Comparing methods with experiment: highest zone-center phonon (calculated without LO-TO splitting)

Bi2WO6 (Pca21)
- calculated, DFT (PBEsol): 963 cm⁻¹
- calculated, r²SCANh: 1007 cm⁻¹
- calculated, r2SCAN meta-GGA: 985 cm⁻¹
- lab: 816 cm⁻¹ (orthorhombic Aurivillius, powder, 300 K, Raman)

RbAuC2 (P4/mmm)
- calculated, r2SCAN meta-GGA: 2023 cm⁻¹
- calculated, DFT (PBEsol): 1983 cm⁻¹
- lab: 1991 cm⁻¹ (powder, Raman)

trigonal Se
- calculated, DFT-LDA: 197.7 cm⁻¹
- calculated, DFT (PBEsol): 201.2 cm⁻¹
- calculated, DFT (PBE): 227.7 cm⁻¹
- lab: 236 cm⁻¹ (chain-structured selenium, powder, Raman spectroscopy)
- lab: 233 cm⁻¹ (trigonal, vibrational spectroscopy)

β-Cd(OH)2
- calculated, r²SCAN+D3(BJ)-ATM: 3779 cm⁻¹
- calculated, MACE-MPA-0+D3(BJ) (machine-learned potential): 3712 cm⁻¹
- calculated, DFT-LDA: 3501 cm⁻¹
- lab: 3607 cm⁻¹ (powder, infrared absorption)